How well do first-principles methods describe Nd2O3 (P-3m1)?

### Static dielectric constant
| source | value | notes |
|---|---|---|
| DFT-r2SCAN | 20.4 | calculated |
| expt. | 19.7 | 293 K, at 0.5 to 1.5 MHz |

### Lattice constant a
| source | value | notes |
|---|---|---|
| DFT-PBEsol | 3.754 Å | calculated |
| expt. | 3.82 Å | La2O3 type |
| expt. | 3.84 Å | La2O3 type (D5_2), high-temperature form |

### Lattice constant c
| source | value | notes |
|---|---|---|
| DFT-PBEsol | 5.917 Å | calculated |
| expt. | 5.98 Å | powder X-ray diffraction |
| expt. | 6.01 Å | La2O3 type (D5_2), high-temperature form |
| expt. | 5.991 Å | hexagonal La2O3 type, 299 K |
| expt. | 6.002 Å | hexagonal |